First-principles data

Formula & Symmetry & System & Functional & Remark & Result & expt. \\
\hline
Fe5Co3PtNi & P4mm & - & MACE-MPA-0 (machine-learned potential) & doubtful: it relaxed to a cell whose proportions differ from the given one's by over 8% & elastic constant C44 122.9 GPa; Poisson's ratio (Hill average) 0.356; longitudinal speed of sound in a polycrystal 5.332 km/s; transverse speed of sound in a polycrystal 2.523 km/s; elastic Debye temperature 367.2 K & - \\
C$_5$H$_{10}$N$_2$O$_6$ & P2$_1$ & at 6 GPa & HSE06+D3(BJ) & - & volume 7 Å³ per atom & C5H10N2O6 (P21) at ambient pressure: volume 9.01 Å³/atom (80 K, diffraction) \\
CuAgHgSiSe$_2$Te$_2$ & C2 & - & DFT-HSE06 & - & calculated smallest direct gap 0.817 eV & - \\
Rh2NiSe6 & C2/m & - & DFT-PBEsol & - & volume 18 Å³ per atom & - \\
gallium monosulfide (GaS) & Fm-3m & - & DFT (LDA) & - & calculated band gap 0.0 eV & GaS (β): band gap 2.5 eV (indirect) \\
BaPbTiNbO6 & I4/mmm & - & DFT-HSE06 & - & density of states within about 0.4 eV of the Fermi level 0.186 states/eV per atom & - \\
tetragonal caesium lead bromide & - & under uniaxial strain of -2% in the [001] direction & DFT-r2SCAN & doubtful: the result may have an error that comes from the set-up or the analysis & mean electron effective mass 0.27 electron masses & - \\
Ca$_3$GeSe$_4$ & P4/mmm & with the lattice vectors of Ca$_3$SnSe$_4$ & DFT-r2SCAN & - & elastic constant C33 97.37 GPa; elastic constant C44 25.75 GPa; Poisson's ratio (Hill average) 0.205; longitudinal speed of sound in a polycrystal 4.681 km/s; transverse speed of sound in a polycrystal 2.850 km/s; elastic Debye temperature 313.8 K & - \\
carbon dioxide (CO$_2$) & P4$_2$/mnm & at 3 GPa & SevenNet-0+D3(BJ) (machine-learned potential) & without LO-TO splitting & highest zone-center phonon frequency 2329 cm⁻¹ & CO2 (alpha-CO2 (cubic), Pa-3): highest zone-centre phonon 2344 cm⁻¹ (film, 65 K, infrared transmission spectroscopy) \\
CuAl$_3$P$_2$Te$_2$ & P-4m2 & - & DFT-PBEsol & - & shear modulus (Hill average) 32.69 GPa; Young's modulus (Hill average) 85.15 GPa; elastic constant C11 124.8 GPa; elastic constant C12 36.11 GPa; elastic constant C13 56.64 GPa & - \\
As$_2$Sb$_2$S$_3$Te$_3$ & P2/m & - & rev-vdW-DF2 & - & calculated band gap 0.0 eV & - \\
Cs$_4$AsI & P4/mmm & P2/m ordering, 67% unlike pairs & DFT-HSE06 & - & calculated band gap 0.3 eV & - \\
A-lanthanum sesquioxide & - & biaxial ε$_∥$ = +2%, (11-20) plane & DFT-PBEsol & - & lowest optical phonon at the zone centre (negative if imaginary) 99.14 cm⁻¹; mean electronic relative permittivity 4.837; long-wavelength refractive index (mean over directions) 2.199 & unstrained La2O3 (P-3m1): electronic permittivity 4 (from refractive index squared), refractive index 1.89 (at 2000 nm) \\
Mg2AlNbO6 & Fm-3m & - & DFT-r2SCAN & - & calculated smallest direct gap 2.443 eV & - \\
CoPtNi$_2$Al$_4$ & I4mm & - & DFT-PBEsol & - & lowest optical phonon at the zone centre (negative if imaginary) 110.4 cm⁻¹ & - \\
La$_6$FeBi$_2$ & P-62m & - & DFT-r2SCAN & - & net magnetic moment 0.3 μB per atom & - \\
corrosive sublimate (HgCl$_2$) & R-3m & with the lattice vectors of CdCl$_2$ & optB88-vdW & - & elastic constant C33 35.85 GPa; elastic constant C44 7.36 GPa; Poisson's ratio (Hill average) 0.349 & - \\
Re2VS4Te2 & P3m1 & - & r2SCAN+D3(BJ) & - & volume 21 Å³ per atom & - \\
Na$_2$BaNb$_2$O$_7$ & I4/mmm & - & DFT-r2SCAN & - & hole mass (harmonic mean over directions) 1.894 m_e & - \\
C$_{18}$H$_4$F$_4$N$_4$Te$_4$ & P-1 & - & Hartree-Fock & - & calculated band gap 7.1 eV & - \\
Y3CuSe6 & P-1 & - & PBEsol+DMFT & - & calculated band gap 0.0 eV & - \\
Hg$_8$Ag & I4/mmm & - & DFT-r2SCAN & - & volume 24 Å³ per atom & - \\
Ag4Ge & P4/nbm & - & rMS-RPBEl & doubtful: it includes the strain energy of another functional's geometry & formation energy 0.1 eV per atom & - \\
URhAl & P-62m & - & DFT-r2SCAN & - & calculated band gap 0.0 eV & band gap 0 eV (a metal, no gap) \\